First-principles data

monoclinic ZnHg<sub>2</sub>BiI<sub>3</sub> (zinc mercury bismuth iodide) in No. 6 by rSCAN => calculated energy band gap 0.00 eV
trigonal AlIn<sub>5</sub>As<sub>4</sub>Sb<sub>2</sub> in No. 156, neutral In on the As site (InAs) (site 2 of 4), 36-atom supercell, referenced to the pure elements by SevenNet-0 (machine-learned potential) => defect formation energy 1.42 eV
SmCrO4 in I41/amd by r²SCAN => cell volume per atom 14.1 A^3/atom [experimental value: volume 13.88 Å³/atom (diffraction)]
orthorhombic SrPb<sub>3</sub>Ti<sub>2</sub>O<sub>8</sub> (strontium lead titanium oxide) in No. 38 by r²SCAN => orientationally averaged effective hole mass (harmonic average) 0.447 m0